Calculated properties

When lithium bismuthide (Li₃Bi) (P6₃/mmc) (-2.4% axial strain in the [0001] direction) is calculated with PBE0, the theoretical smallest direct gap is 2.239 eV. We ran DFT (r2SCAN) on a sheet of HfZrS4 (+3% biaxial strain in its plane) and found that its ionization energy is 6.94 eV. We ran DFT (PBE) on InPdLi₂ (F4̄3m) (+2% axial strain in the [111] direction) and found that its density of states at the Fermi level is 0.386 states/eV per atom, its mean Fermi velocity is 8.639 10⁵ m/s, its energy relative to the unstrained cell is 1.594 meV/atom and its uniaxial stress, positive in tension is 1.760 GPa. When B1 sodium fluoride is calculated with r2SCAN+D4, the theoretical band gap is 7.44 eV. In experiments on it, the band gap is 11.5 eV. When NbTaSc₂O₈ (Immm) (in the Lu₂TaNbO₈ lattice) is calculated with r2SCAN+rVV10, the theoretical smallest direct gap is 2.580 eV. We ran SevenNet-l3i5 (machine-learned potential) on AlMoWTa (F4̄3m) and found that its energy of formation is -0.10 eV/atom. We ran DFT (PBE) on MoCrSr₂O₈ (I4̄m2) (remark: doubtful) and found that its mean electron mass is 2.04 m_e. We ran MACE-MPA-0 (machine-learned potential) on AlCuRuNi (F4̄3m) (remark: without LO-TO splitting) and found that its top optical phonon is 279 cm-1. When Cu2GaVSe4 (I-4) (on the lattice of Cu2GaAlSe4) is calculated with DFT (PBEsol), the theoretical band gap is 0.29 eV. We ran revPBE on hexagonal cadmium telluride and found that its theoretical smallest direct gap is 0.654 eV. When CdTe (P63mc) is measured, the band gap is 1.47 eV (film, UV-Vis absorption). We ran PET-OMAD-S (machine-learned potential) on TcOsO₆ (P4/mmm) (+1.5% axial strain in the [001] direction) and found that its volume is 13.1 Å³/atom. We ran DFT (PBEsol) on NaInW2O8 (I-4) (remark: doubtful: it includes the strain energy of another functional's geometry) and found that its energy of formation is -2.03 eV/atom.